First-principles data

PET-OMAD-S+D3(BJ) (machine-learned potential) gives Sb2Se3 [Pnma] a V/N of 25 A^3/atom. In experiments on it, the volume is 27.09 Å³/atom (diffraction).